Compound	Symmetry	System	Theory	Remark	Result	measured
TlH₂N	P2₁/m, #11	+1.5% equibiaxial strain in (001)	r²SCAN+rVV10	doubtful: a label or description may not fit the structure that was computed	lattice constant a 5.613 Å; lattice constant c 5.575 Å; density 6.790 g/cm³; strain normal to the (001) plane -0.580 %	-
Ga₄P₂AsSb	P3m1, #156	-1.5% equibiaxial strain in (0001)	r²SCAN	-	lattice constant a 3.939 Å; lattice constant c 13.29 Å; density 4.997 g/cm³; mean distance to the nearest neighbour 2.400 Å; shortest distance from P to its first shell of neighbours 2.351 Å; longest distance from P to its first shell of neighbours 2.396 Å	-
c-BN	-	-	GGA-PBEsol	-	lattice constant a 3.608 Å; density 3.510 g/cm³; mean distance to the nearest neighbour 1.562 Å; shortest distance from N to its first shell of neighbours 1.562 Å; longest distance from N to its first shell of neighbours 1.562 Å	a = 3.615 Å (zincblende, 298 K), density = 3.48 g/cm³ (cubic, zincblende, theoretical density)
NiAs-type VS	-	P = 10 GPa	r²SCAN	-	lattice constant a 3.109 Å; lattice constant c 6.004 Å; density 5.484 g/cm³; mean distance to the nearest neighbour 2.340 Å; shortest distance from S to its first shell of neighbours 2.340 Å; longest distance from S to its first shell of neighbours 2.340 Å	VS (hexagonal, P63/mmc) at ambient pressure: a = 3.367, c = 5.825 Å, density = 4.89 g/cm³ (theoretical density)
TiNb3Co8	P3m1	-	GGA-PBEsol	-	lattice constant a 4.691 Å; lattice constant c 7.610 Å; density 9.138 g/cm³; mean distance to the nearest neighbour 2.455 Å	-
Cu₂BaO₂	I4₁/amd, #141	+1.5% equibiaxial strain in (110)	HSE	-	lattice constant a 5.741 Å; lattice constant c 10.21 Å; density 5.851 g/cm³; mean distance to the nearest neighbour 2.011 Å; shortest distance from O to its first shell of neighbours 1.847 Å; longest distance from O to its first shell of neighbours 1.847 Å	unstrained Cu2BaO2 (I41/amd): a = 5.722, c = 10.064 Å (diffraction)
Cu₄KS₃	P4/mmm, #123	-	r²SCAN	-	lattice constant a 3.852 Å; lattice constant c 9.321 Å; density 4.676 g/cm³; mean distance to the nearest neighbour 2.442 Å; shortest distance from Cu to its first shell of neighbours 2.295 Å; longest distance from Cu to its first shell of neighbours 2.979 Å	a = 3.908, c = 9.28 Å (Cu4KS3 type, single crystal, X-ray diffraction), density = 4.565 g/cm³ (tetragonal, X-ray density)
Bi₂PbS₄	R3̄m, #166	-	r²SCAN+rVV10	-	lattice constant a 4.064 Å; lattice constant c 38.42 Å; density 6.830 g/cm³; mean distance to the nearest neighbour 2.823 Å; shortest distance from S to its first shell of neighbours 2.731 Å; longest distance from S to its first shell of neighbours 2.989 Å	Bi2PbS4 (galenabismuthite, Pnma): density = 7.04 g/cm³ (298 K)